First-principles data

InAl2Sb3 (P3m1), (11-20) surface, 4.4 Å film / LDA / electron affinity 3.94 eV
thortveitite (Sc2Si2O7), (110)-oriented surface, 10.1 Å film / PBEsol / surface formation energy 0.95 J/m2
VSe2 (P-3m1) / HSE03 (remark: not the ground state) / largest on-site spin moment 1.377 μ_B
MgO (P42/mnm), neutral O vacancy, 32-atom cell, Mg-rich / PBEsol / defect formation enthalpy ΔHf 0.77 eV
ordered MoS0.5Se1.5 (C2/m), isolated sheet, 2 layers / PBE0@PBE / electron affinity 3.17 eV
Sc2InAl2N5 (R-3m), Ga substituting for Al, 1 in 8 / MACE-MPA-0 (machine-learned potential) / substitution energy E_sub 2.20 eV
AlGaNAs (P3m1) / AM05 / average DOS within approximately ±0.2 eV of the Fermi level 0.102 states/eV per atom
Ta3NbS8 (P-3m1), sheet, 3 layers / optB88-vdW / E_vac − EF 5.47 eV
MoCoGe2 (P21) / PBE (remark: doubtful: it includes the strain energy of another functional's geometry) / E_form 0.04 eV atom⁻¹
C (R-3), (10-11)-oriented surface, 10.2 Å film, hydrogen-capped / PBE / electron affinity 0.36 eV
SnS2 (Fd-3m), (001)-oriented surface, 7.8 Å film / HSE06@PBE / VBM depth below vacuum 6.60 eV [observed: SnS2 (2H polytype, hexagonal layered, P-3m1): ionisation energy 6.44 eV (single crystal, (001) face, 300 K, XPS valence band and secondary electron cut-off)]
Al12SbP3As8 (Cm) / PBE (remark: doubtful) / conduction-band effective mass 0.33 m0
Al2S3 (Cc), N atom occupying a S lattice site (site 3 of 3), 1 in 18 / PET-OMat-S (machine-learned potential) / substitution energy E_sub 2.30 eV
In3Ag (P63/mmc) / r²SCAN / average DOS within approximately ±0.4 eV of the Fermi level 0.380 states/eV per atom
cubic PbCsBr3 (Pm-3m) / PBE (remark: doubtful: it includes the strain energy of another functional's geometry) / E_form -1.40 eV atom⁻¹
NiCuAl2 (P4/mmm), neutral Cu-on-Al antisite, 32-atom cell / PW91 / average DOS within approximately ±0.4 eV of the Fermi level 0.276 states/eV per atom
ordered Mg0.5Zn0.5O (R-3m), (11-20)-oriented surface, 4.6 Å film / PBE0@PBE / electron affinity 3.53 eV
CsHF2 (I4/mcm) / PBE+D3 / theoretical band-gap energy 6.67 eV
2H-WTe2 (P63/mmc), As substituting for Te, 1 in 16 / rev-vdW-DF2 / theoretical maximum gap around the Fermi energy 0.456 eV / theoretical highest occupied to lowest unoccupied eigenvalue gap 0.000 eV [observed: WTe2 (1T' monolayer, Pmn21): band gap 0.06 eV (monolayer, film, ARPES)]
WC-type NbN, (11-20)-oriented surface, 5.9 Å film / PBE / E_vac − EF 3.99 eV [observed: NbN (phase not stated): work function 3.92 eV]
ZnMg4CdSe6 (P3m1) / SevenNet-0 (machine-learned potential) / compression modulus 47 GPa
GeSi5N8 (I-4), neutral N vacancy (next to 1 Ge and 2 Si), 28-atom cell / HSE06@PBE / theoretical maximum gap around the Fermi energy 1.726 eV / theoretical highest occupied to lowest unoccupied eigenvalue gap 1.021 eV / M_tot per cell 0.999 μ_B / largest on-site spin moment 0.164 μ_B
ScSbSeTe2 (R3m) / LAK / theoretical smallest direct gap 1.174 eV
ZrBaO3 (Cmmm), neutral O vacancy (site 1 of 2), under +1.2% of biaxial strain in the (110) plane, 30-atom cell, from the pure elements / SevenNet-l3i5 (machine-learned potential) / defect formation enthalpy ΔHf 6.39 eV